formula, symmetry, case, method, result, expt.
ordered Ga₀.₅Al₀.₅As₀.₂₅P₀.₇₅, No. 42, -, GFN1-xTB (tight binding), volume 22.0 Å³ per atom, -
PdNiGeSi, No. 31, "point defect Ga_Ge, site fraction 1/8", DFT-PBEsol, lattice constant a 3.408 Å; lattice constant b 5.479 Å; lattice constant c 5.942 Å; mean distance from the doped site to its 8 nearest neighbours 2.577 Å; change in volume per atom -0.163 %, -
TaWMo, Amm2, "(010) surface, 9.0 Å film", DFT-PBEsol, work function 4.74 eV, -
kyawthuite (bismuth antimonate), -, -, DFT-PBE, lattice constant a 12.16 Å; lattice constant b 4.971 Å; lattice constant c 5.645 Å; β of the conventional cell 103.6 °, "b = 4.889 Å (powder XRD, on the paper's own axes)"